First-principles data

At the r²SCAN level, IrPdPtAgO6 [R3, #146] shows a formation energy of -0.4 eV per atom.
At the OFR2 level, niobium on the scandium site (11-fold site) in Sc5Ga2Si [Fmmm, #69] (1-in-20 replacement) shows a density of states within about 0.4 eV of the Fermi level of 1.024 states/eV per atom.
At the MACE-MPA-0 (machine-learned potential) level, Sc4Cu3Ag3 [Amm2, #38] shows a formation energy of -0.2 eV per atom.
According to r²SCAN, the (100) face of La2PdO2 [I4/mmm, #139] (9.9 Å thin film) has a surface energy of 0.9 J/m².
According to PBEsol, the (100) face of Sc2MoGa5 [I4mm, #107] (12.3 Å thin film) has a surface energy of 1.5 J/m².
At the PBEsol level, HfW2TiO8 [Imm2] shows a lowest optical phonon at the zone centre (negative if imaginary) of 84.18 cm⁻¹.
At the PET-OMAD-S (machine-learned potential) level, Hg2Zn3S4Te [Cm, #8] shows a volume of 23 Å³ per atom.
At the LDA level, phosphorus on the arsenic site in a sheet of InAsS3 (1-in-4 replacement) (remark: doubtful: it includes the strain energy of another functional's geometry) shows a substitution energy of 0.2 eV.
At the vdW-DF level, the (100) face of MoIr4Cu3Al4 [C2, #5] (8.1 Å thin film) shows a work function of 4.5 eV.
At the rMS-RPBEl level, Ta4Nb3WIr2 [Amm2, #38] shows a calculated band gap of 0.0 eV.
According to HSE06, the (11-20) face of RuNi2Cu [P-6m2, #187] (6.4 Å thin film) has a work function of 4.5 eV.
According to PBEsol, alpha-NaVO3 [C2/c] has a volume of 14 Å³ per atom. In the lab, NaVO3 (Cc) shows a volume of 13.74 Å³/atom (diffraction).
At the HSE06 level, Mg3Zn9Al2 [Immm, #71] (remark: doubtful: it includes the strain energy of another functional's geometry) shows a formation energy of 0.0 eV per atom.
According to B3LYP, a neutral cadmium self-interstitial in Mg2Cd2Se3Te [Cm, #8] (supercell size: 32 atoms) has a calculated gap between filled and empty levels of 1.329 eV.
According to PBEsol, Ni4Mn3Fe [I4/mmm, #139] has a formation energy of 0.1 eV per atom.
At the r²SCAN level, Sn substituting for Bi in BiAlF6 [R-3] (1 in 4) shows a lattice constant a of 5.173 Å, a lattice constant c of 14.10 Å, a mean distance from the doped site to its 6 nearest neighbours of 2.169 Å and a change in volume per atom of -1.569 %.